At the DFT-PBEsol level, Sr4Hg3Ga in Pmm2 shows an average volume per atom of 31.5 Å³ per atom.

At the PET-OMat-S (machine-learned potential) level, tetragonal yttrium cobalt iron silicide (YCoFeSi$_2$) in I-4m2 shows an elastic tensor component C$_{44}$ of 98.12 GPa, a highest phonon frequency at q = 0 for the cell used in the calculation of 416.5 cm⁻¹, a Poisson's ratio (Voigt–Reuss–Hill average) of 0.233, a polycrystalline longitudinal sound velocity of 6.825 km/s, a transverse acoustic velocity v$_T$ in polycrystalline form of 4.028 km/s and an elastic Debye temperature θ$_D$ of 541.4 K.

At the DFT (LDA) level, MnPtNi6 in P4/mmm (1 + 1 superlattice) shows an average volume per atom of 10.8 Å³ per atom.

At the DFT-r2SCAN level, CaPd2GeSi in P4/nmm shows a ρ of 6.489 g/cm³, an avg. NN distance r$_{NN}$ of 2.591 angstrom, a unit cell dimension a of 4.206 angstrom, a c of 10.23 angstrom and an average distance d$_{avg}$ from Pd to the 4 nearest atoms of 2.486 angstrom.

At the WC level, bct tin in I4/mmm shows a bulk modulus B$_0$ of 51 GPa. In experiments on it, the bulk modulus is 56.65 GPa (body-centered tetragonal, high-pressure phase, extrapolated to zero pressure, diamond anvil XRD).

At the DFT-HSE06 level, tetragonal B$_2$AsP in P-4m2 (3/3 superlattice) shows a median ħω of optical transitions of 6.996 eV.

At the DFT-r2SCAN level, Zr2V2GeSi in P4mm shows a density of states within about 0.4 eV of the Fermi energy of 0.479 states/eV per atom.

According to mBEEF, full-Heusler MnCo$_2$Si (remark: doubtful: it includes the strain energy of another functional's geometry) has a ΔH$_f$ of -0.55 eV per atom. As measured, MnCo2Si (Fm-3m) has a formation enthalpy of -169.6 kJ/mol (powder, 298 K, high-temperature direct synthesis calorimetry).

According to PBEsol+SOC, PuGaSn in P6/mmm (1 + 1 superlattice) has a calculated electronic band gap of 0.00 eV.

According to DFT-r2SCAN, trigonal intermetallic Zr$_6$SnPb in P-3m1 (2/2 superlattice) has a density of states within about 0.4 eV of the Fermi energy of 0.896 states/eV per atom.

At the r2SCAN+D3(BJ) level, a 2D slab of CaMgSbI (two monolayers in the same orientation, iodine above calcium) shows a calculated electronic band gap of 1.88 eV.

According to DFT (LDA), Cd3 S1 Se1 Te4 Zn3 in Pm, no. 6 ((1,1) superlattice) (remark: doubtful: it includes the strain energy of another functional's geometry) has a ΔH$_f$ of -0.41 eV per atom.

According to DFT-HSE06, monoclinic intermetallic Cu$_3$Ag$_3$Al$_2$ in P2$_1$/m (2/2 superlattice) has an average volume per atom of 14.8 Å³ per atom.

According to PET-MAD-S 1.6 (machine-learned potential), trigonal Li$_2$LaYCu$_4$P$_4$ in P-3m1 (1/1 superlattice) has a VRH shear modulus G of 50.34 GPa, a modulus of elasticity (Hill average) of 127.2 GPa, an elastic tensor component C$_{11}$ of 193.7 GPa, an elastic tensor component C$_{12}$ of 51.13 GPa, an elastic tensor component C$_{13}$ of 46.23 GPa and an elastic tensor component C$_{33}$ of 141.6 GPa.

According to RPA@r2SCAN, Co2HfSiGe in I4mm (1 + 1 superlattice) has a ΔH$_f$ of -0.48 eV per atom.

According to rSCAN, orthorhombic intermetallic Cr$_2$FeAl in Immm has a density of states within about 0.4 eV of the Fermi energy of 0.681 states/eV per atom.